Simulation summary

| Formula | Space group | System | Method | Remark | Result | experiment |
|---|---|---|---|---|---|---|
| ordered Hf0.5Zr0.5GeO4 | I-4 | (001)-plane biaxial strain: +1% | GGA-PBE | doubtful | hole eff. mass (directional harmonic avg.) 4.945 m_e | - |
| Na2TaBiO6 | P4/mmm | -1% uniaxial strain along [100] | GGA-PBEsol | - | calculated Eg 0.0 eV | - |
| Ni2H | R-3m | FM ordering | GGA-PBE | doubtful | density of states N(E) averaged over approximately EF ± 0.4 eV 1.026 states/eV per atom; near-EF spin polarization -30.83 % | - |
| MnBaO2S | P4/mmm | - | RPBE | - | formation energy per atom -1.5 eV per atom | - |
| SnBaS2 | P21/c | - | PBE+D3 | doubtful: it includes the strain energy of another functional's geometry | formation energy per atom -1.4 eV per atom | - |
| Nb2InC MAX phase | P63/mmc | +0.75% biaxial strain in the (11-20) plane | r²SCAN | - | atomic volume 16 A^3/atom | - |
| CaH4ZnO4 | - | sheet, -0.5% biaxial strain in its plane | PET-OMat-S+D3(BJ) (machine-learned potential) | - | E_strain 0.230 meV per atom; average in-plane stress (tensile positive) -0.364 N/m | - |
| Al8EuBa | Cmmm | - | GGA-PBE | - | atomic volume 22 A^3/atom | - |
| cubic lanthanum aluminate | - | under biaxial strain of +2% in the (111) plane, other dimensions fixed | HSE06@PBE | - | calculated Eg 5.0 eV | unstrained LaAlO3 (perovskite, R-3c): band gap 5.6 eV |
| In6NP3Sb2 | P3m1 | uniaxial strain ε = -1.6% along [1-100] | PET-OMat-S (machine-learned potential) | - | atomic volume 27 A^3/atom | - |
| orthorhombic zinc monoantimonide | Pbca | pressure: 8 GPa | GGA-PBEsol | - | longest Sb–X distance (X = first-shell neighbor) 2.784 angstrom; volume change -10.48 % | - |
| PdBa4O6 | R-3c | under biaxial strain of +2.4% in the (10-10) plane, other dimensions fixed | LAK | - | hole eff. mass (directional harmonic avg.) 1.557 m_e; E_strain 10.59 meV per atom; mean biaxial stress (tension positive) 4.063 GPa | - |
| FeCrSr2O5 | Fmm2 | - | PBE+U | - | formation energy per atom -2.5 eV per atom | - |
| ZrPbO2Br2 | P4mm | - | PBE+rVV10L | - | average electron effective mass 1.28 m_e | - |
| ReNbS4 | - | ultrathin sheet, in-plane εxx = εyy = +1.6% | HSE06@PBE | - | E_vac − E_VBM 5.8 eV | - |
| Ga3TiN4 | Pm-3m | - | GGA-PBE | - | density of states N(E) averaged over approximately EF ± 0.2 eV 0.284 states/eV per atom | - |
| ordered Mo0.25W0.75 | Fm-3m | (001)-plane biaxial strain: +1% | EAM (force field) | - | atomic volume 16 A^3/atom | - |
| alpha-Ti | P63/mmc | - | MEAM (force field) | - | Hill-averaged shear modulus GH 45.54 GPa; E_VRH 120.0 GPa; energy relative to fcc -48.24 meV per atom; Poisson's ratio (Hill) 0.318; longitudinal sound velocity vl (polycrystalline) 6.148 km/s; vt (polycrystal) 3.176 km/s | shear modulus 42 GPa (293 K), Young's modulus 117 GPa (hcp), Poisson's ratio 0.33 (alpha, hcp, commercially pure), longitudinal speed of sound 6260 m/s (293 K), transverse speed of sound 3.1 km/s |
| ordered Nb0.5Ta0.5SSe | P3m1 | (0001)-plane biaxial strain: -1.5% | r²SCAN | - | density of states N(E) averaged over approximately EF ± 0.2 eV 0.786 states/eV per atom | - |
| ScBAl2N4 | P-42m | - | rVV10 | - | calculated Eg 2.3 eV | - |
| Nd4PbSrO8 | Amm2 | (010)-plane biaxial strain: +1.5% | GGA-PBE | - | atomic volume 17 A^3/atom | - |
| ZnSnO2 | P4mm | pressure: 3 GPa | optB88-vdW+U | - | average electron effective mass 0.44 m_e | - |
| Ga7P2As5 | R3m | - | DFT-LDA | - | hole eff. mass (directional harmonic avg.) 0.106 m_e | - |
| ordered Si3.5Ge1.5C2 | Imm2 | (001)-plane biaxial strain: +3% | GGA-PBEsol | - | atomic volume 15 A^3/atom | - |
| trigonal tellurium | - | uniaxial strain ε = +2% along [11-20] | MACE-MPA-0+D3(BJ) (machine-learned potential) | doubtful: it relaxed to a cell whose proportions differ from the given one's by over 8% | atomic volume 31 A^3/atom | unstrained Te (P3121): volume 33.99 Å³/atom (diffraction) |
| NaTl-type GaLi | - | - | SevenNet-l3i5 (machine-learned potential) | - | atomic volume 15 A^3/atom | volume 14.67 Å³/atom (diffraction) |
| CuAu3Si4 | P2/m | - | PET-MAD-S 1.6 (machine-learned potential) | - | atomic volume 17 A^3/atom | - |
| Pb3CoSb | P42/mnm | - | GGA-PBE | - | magnetic moment 0.0 μB/atom | - |
| ordered LiTa0.5Nb0.5O3 | R3 | (0001)-plane biaxial strain: -1% | GGA-PBE | - | atomic volume 11 A^3/atom | - |
| ordered GaP0.75As0.25 | Cm | - | GGA-PBEsol | - | formation energy per atom -0.4 eV per atom | - |
| AlB2-type magnesium diboride | P6/mmm | - | GGA-PBEsol | - | C13 34.53 GPa; C33 272.8 GPa; C44 78.43 GPa | - |
| WTa | Cmmm | -4.5% strain along [010], no Poisson relaxation | MACE-MPA-0 (machine-learned potential) | - | lowest zone-centre optic mode frequency (negative when imaginary) 132.8 cm^-1 | - |